Compound	Space group	Case	Theory	Remark	Result	expt.
MgZr4N5	I4/m, No. 87	-	PBEsol	without LO-TO splitting	highest Γ-point phonon frequency 546 1/cm	-
FeRh3Al2	P4/mmm, No. 123	-2.4% equibiaxial strain in (001), other strain components zero	PBEsol+DMFT	-	largest screened d-shell local moment in the paramagnetic phase 2.855 Bohr magnetons; highest instantaneous on-site magnetic moment of the d electrons 3.005 Bohr magnetons	-
Ti4N3	R-3m	-	SCAN	-	density of states N(E) averaged over approximately EF ± 0.2 eV 0.492 states/eV per atom	-
TiNbN	P4/nmm, No. 129	lattice parameters set to ZrNbN values	optB86b-vdW	-	density of states N(E) averaged over approximately EF ± 0.2 eV 0.570 states/eV per atom	-
Mn2FePd9	P-3m1	-	HSE06	-	atomic volume 14.9 A^3/atom	-
NbB12	Fm-3m, No. 225	-	r²SCAN	-	atomic volume 7.6 A^3/atom	-
Rb2Pt3S4	Fmmm	-1% biaxial strain in the (001) plane	PBEsol	without LO-TO splitting	highest Γ-point phonon frequency 390 1/cm	-
OsO4	C2/c, No. 15	at 1.5 GPa	HSE06+D3	-	onset energy of strong light absorption (abs. coeff. 10/μm) 4.709 eV; power reflection coefficient at 589 nm 12.85 %; n at 589 nm 2.117; absorption index k at 589 nm 0.000; n at 193 nm 1.455; absorption index k at 193 nm 0.845	-
CoCN2	P63/mmc	-	RPA@r²SCAN	-	heat of formation 0.38 eV/atom	-
MnGaGe	P4/nmm, No. 129	+1% (001) biaxial strain	SOGGA	-	density of states N(E) averaged over approximately EF ± 0.2 eV 0.685 states/eV per atom; spin polarization around the Fermi energy -54.09 %; maximum spin magnetic moment on a single atom 1.762 Bohr magnetons	unstrained MnGaGe (Cu2Sb type, P4/nmm): ordered moment 1.66 μB (for Mn, M(I) site)
MoRu2Ni	P4/mmm, No. 123	lattice parameters set to NbRu2Ni values	r²SCAN	-	density of states N(E) averaged over approximately EF ± 0.2 eV 0.661 states/eV per atom; mean carrier speed at the Fermi energy 4.571 10⁵ m/s; maximum spin magnetic moment on a single atom 0.000 Bohr magnetons	-
ZrMnNi4Te6	Pm, No. 6	-	r²SCAN+rVV10	doubtful	calculated density 6.784 g/cm³; nearest-neighbor distance averaged over all atoms 2.552 Å; a-axis length 7.395 Å; cell parameter along the b axis 3.873 Å; unit-cell parameter c 10.16 Å; angle β between the conventional lattice vectors a and c 105.3 deg	-
Ag8Bi2Sb	C2/m	-	PBEsol	-	heat of formation 0.13 eV/atom	-
C16H22O8	P-1, No. 2	at 3 GPa	PET-OMat-S+D3(BJ) (machine-learned potential)	-	softest optical mode frequency at q = 0 (negative if unstable) 78.24 1/cm	-
Sr2RuPbO6	P4/mmm, No. 123	-	PBEsol	doubtful	maximum spin magnetic moment on a single atom 1.661 Bohr magnetons	-
HfZrGeO6	P3m1, No. 156	-	r²SCAN	-	calculated density 7.898 g/cm³; nearest-neighbor distance averaged over all atoms 2.087 Å; a-axis length 3.538 Å; unit-cell parameter c 8.503 Å; average distance from the Ge site to its 8 nearest neighbors 2.087 Å	-
CrNiCo4Al2	R-3m	-	AM05	doubtful: it includes the strain energy of another functional's geometry	heat of formation -0.22 eV/atom	-
CF-type CaAl2O4	-	at 4 GPa	CHGNet 0.3.0 (machine-learned potential)	-	atomic volume 9.5 A^3/atom	CaAl2O4 (P21/c) at ambient pressure: volume 12.76 Å³/atom (diffraction)
TaCo4Cu	F-43m, No. 216	-	SevenNet-l3i5 (machine-learned potential)	-	heat of formation -0.11 eV/atom	-
C8H18N4O6	P21/c	at 1 GPa	DD-PBE0	-	calculated min. direct gap 7.250 eV	-
Mg2PdO4	Cmmm, No. 65	-	PBEsol+DMFT	-	largest screened d-shell local moment in the paramagnetic phase 0.046 Bohr magnetons; highest instantaneous on-site magnetic moment of the d electrons 1.096 Bohr magnetons	-
Nb2WCo4Ag	Pmmm	-	r²SCAN	-	a-axis length 3.729 Å; cell parameter along the b axis 3.822 Å; unit-cell parameter c 7.518 Å; calculated density 11.05 g/cm³; nearest-neighbor distance averaged over all atoms 2.570 Å; smallest first-neighbour distance of cobalt 2.512 Å	-
ordered Ba0.5Sr0.5Ca2PSb	I4mm, No. 107	-	PET-OMAD-S+D3(BJ) (machine-learned potential)	-	atomic volume 33.4 A^3/atom	-
Hf2MnRh	P4/mmm, No. 123	-	r²SCAN	-	C33 348.5 GPa; C44 71.39 GPa; Poisson's ratio from the Hill-averaged bulk and shear moduli 0.303; vL (polycrystal) 4.799 km/s; polycrystalline shear wave velocity 2.550 km/s; θD^el 335.3 K	-
C9H7As3	P-1, No. 2	at 1 GPa	r²SCAN+D3(BJ)	-	atomic volume 12.4 A^3/atom	-
IrSi	Pmmn, No. 59	-	MS-B86bl	-	heat of formation -0.53 eV/atom	IrSi (Pnma): formation enthalpy -133.89 kJ/mol, or -0.69383 eV/atom
CaBi2ZrO6	P-6m2	-	PBEsol	-	electron band mass 0.62 m₀	-
Mg3Cd2ZnSe6	P3m1, No. 156	-	PET-OMat-S (machine-learned potential)	-	atomic volume 27.4 A^3/atom	-
Mo2WNi3AlGe2	Pm	-	SevenNet-0 (machine-learned potential)	doubtful: it relaxed to a cell whose proportions differ from the given one's by over 8%	G_VRH 47.23 GPa; Hill Young's modulus EH 131.3 GPa; Poisson's ratio from the Hill-averaged bulk and shear moduli 0.390; vL (polycrystal) 5.174 km/s; polycrystalline shear wave velocity 2.202 km/s; θD^el 309.6 K	-
NiPt2Cu5	Pmmm, No. 47	-	r²SCAN-L	doubtful: it includes the strain energy of another functional's geometry	heat of formation -0.07 eV/atom	-
Ta2Cd	Fmmm, No. 69	-	PBEsol	-	softest optical mode frequency at q = 0 (negative if unstable) 59.25 1/cm	-
LuAu2	P6/mmm, No. 191	uniaxially strained by +3.6% along [0001]	vdW-DF-cx	-	softest optical mode frequency at q = 0 (negative if unstable) 42.92 1/cm	-